First-principles data

VLi₃O₄ (space group P-43n, #218) was studied in r2SCAN meta-GGA, where its theoretical density equals 2.76 g/cc and its cohesion energy equals 5.02 eV per atom. TiGdNaO₄ (space group P4/nmm, #129) was studied in GGA-PBE, where its theoretical direct gap E_g^dir equals 2.35 eV. Within r2SCAN meta-GGA, CuGdGe (space group P6₃/mmc, #194) is found to have a G of 59 GPa and a Young's modulus of elasticity of 147 GPa. BeZnSiO₄ (space group I2₁2₁2₁, #24) was studied in DD-r2SCANH with spin-orbit coupling, where its bandgap difference (lowest direct − fundamental, DD-r2SCANH) equals 0.02 eV. MnO (space group Pmn2₁, #31) was studied in r2SCAN+U, where its volume equals 13.5 Å3/atom. Measurements on MnO (Fm-3m) find a volume of 10.96 Å³/atom (diffraction). GdOHS (space group P6₃mc, #186) was studied in r2SCAN+rVV10, where its net magnetization equals 0.00 μ_B/atom. SnNi₄Y (space group F-43m, #216) (double counting: fixed, kelvin: 600) was studied in PBEsol+DMFT at 600 K with a fixed double counting, where its smaller of the magnetic-ion shares of the valence and conduction band edge states in DMFT, taken as 0 when no gap exists or a wide band sets it equals 0.0 %. Within r2SCAN meta-GGA, MnCaSb₂ (space group Pnma, #62) is found to have a largest local moment of 4.11 μB, a net magnetization of 0.00 T, a modulus of the electron spin polarization P(E_F) of 0.0 % and a ferromagnetic stabilization energy relative to the lowest competing magnetic order of -304 meV per magnetic atom. Within r2SCAN+rVV10, GeTeSe (space group Pmm2, #25) is found to have a net magnetization of 0.00 μ_B/atom. Within HSEsol, BaLiSb (space group P4/nmm, #129) is found to have a net magnetization of 0.00 μ_B/atom. Y5Pt2Bi (space group I4/mcm) was studied in r2SCAN meta-GGA, where its heat of formation equals -1.03 eV per atom. Within r2SCAN meta-GGA, perovskite MnRbF₃ (space group Pm-3m, #221) is found to have a theoretical direct gap E_g^dir of 3.83 eV. C3H4N2I (space group P-1) was studied in HSE06 hybrid DFT, where its theoretical band-gap energy equals 3.40 eV. Within r2SCAN linear response, VAuF₇ (space group C2/m, #12) is found to have a paramagnetic Curie temperature θ_p from linear-response theory of -331 K. Os₂SiB₂ (space group Cmmm, #65) was studied in r2SCAN meta-GGA, where its net magnetization equals 0.00 μ_B/atom. SnNi₂Li (space group Pm-3m, #221) was studied in r2SCAN meta-GGA, where its volume equals 13.4 Å3/atom. As measured, SnNi2Li (Fm-3m) has a volume of 13.25 Å³/atom (diffraction). BeNi₂H (space group I4mm, #107) was studied in r2SCAN meta-GGA, where its volume equals 7.6 Å3/atom. antiperovskite Mn3CuN (space group Pm-3m) was studied in r2SCAN meta-GGA, where its volume equals 12.2 Å3/atom. CrPdRbF₆ (space group F-43m, #216) was studied in r2SCAN+U fit to orders, Monte Carlo, where its Curie temperature T_C by total-energy mapping equals 153 K. CaMg2Ir4Ge2 (space group I4/mmm) was studied in r2SCAN meta-GGA, where its G equals 65 GPa and its Young's modulus of elasticity equals 168 GPa. Y₂LuO₄I (space group Amm2, #38) was studied in HSE06 hybrid DFT, where its theoretical band-gap energy equals 5.51 eV. Zr2MnFe3 (space group R-3m) was studied in r2SCAN meta-GGA, where its heat of formation equals -0.19 eV per atom. BaZnO₄ (space group I-42d, #122) was studied in DD-r2SCANH with spin-orbit coupling, where its theoretical band-gap energy equals 6.64 eV. RhSn (space group P213) was studied in r2SCAN meta-GGA, where its net magnetization equals 0.00 μ_B/atom.